DFT results

| Crystal | Symmetry | Case | Functional | Remark | Result | experiment |
|---|---|---|---|---|---|---|
| rock-salt scandium mononitride | - | shear strain of +1.12% between the [110] and [001] directions | DFT (PBEsol) | without LO-TO splitting | maximum zone-center phonon frequency (no LO-TO splitting) 307 cm-1 | ScN (Fm-3m): highest zone-centre phonon 340.7 cm⁻¹ (film, spectroscopic ellipsometry) |
| bct silicon | I4/mmm | - | HSEsol | doubtful: the step to a band edge, which was taken from another method's bands, may not hold here | calculated electronic band gap 0.70 eV | Si (diamond structure, Fd-3m): band gap 1.1 eV (0 K) |
| WVTi₂Si₈ | C222 | - | DFT (PBEsol) | - | D(E) averaged from about 0.4 eV below to about 0.4 eV above E_F 0.360 states/eV per atom | - |
| Ba3Nb2SnO9 | P4/mmm | at 4 GPa | optB88-vdW | - | D(E) averaged from about 0.4 eV below to about 0.4 eV above E_F 0.184 states/eV per atom | - |
| HgBa | Pm-3m | - | DFT (PBE) | - | B_0 23 GPa | - |
| NbHfSi₄ | Amm2 | - | DFT (PBE) | doubtful: it includes the strain energy of another functional's geometry | enthalpy of formation -0.47 eV atom⁻¹ | - |
| 2H-silicon carbide | - | - | DFT-LDA | - | calculated E_g^dir 3.863 eV | SiC (3C, F-43m): smallest direct gap 5.8 eV (X5v-X1c critical point transition, assigned with band calculation, reflectivity) |
| AlCo₂Ti | P4/mmm | - | rSCAN | - | net spin moment 0.25 Bohr magnetons per atom | AlCo2Ti (L2_1 Heusler, Fm-3m): saturation moment per atom 0.185 μB |
| SnHf₃O₈ | C222 | - | HSE06@PBE | - | calculated electronic band gap 5.91 eV | - |
| CdCl2-type nickel dichloride | R-3m | pressurized to 4.5 GPa | PBE+D3(BJ) | - | lowest optical phonon frequency at Γ (imaginary shown as negative) 186.8 cm-1 | - |
| Ga₂In₂SeSTe₂ | - | two-dimensional crystal | DFT (PBE) | doubtful | electron affinity 3.87 eV | - |
| Ta₅Zr₂TiSi₄ | Cmm2 | ε_[010] = -3%, uniaxial | DFT (PBEsol) | - | mean atomic volume 16.1 A^3/atom | - |
| ordered Zr₀.₂Hf₀.₈N | I4/m | - | DFT (PBEsol) | - | mean atomic volume 11.5 A^3/atom | - |
| HfCl₄ (hafnium tetrachloride) | P2/c | ε_[100] = +1%, uniaxial | HSE06@PBE | - | calculated E_g^dir 5.478 eV | - |
| FeNiBaF₇ | C2 | - | r2SCAN meta-GGA | - | largest local spin magnetic moment μ_spin 4.260 Bohr magnetons | - |
| ordered W₀.₅Mo₀.₅O₂ | - | two-dimensional crystal | DFT-LDA | - | ionisation energy 6.86 eV | - |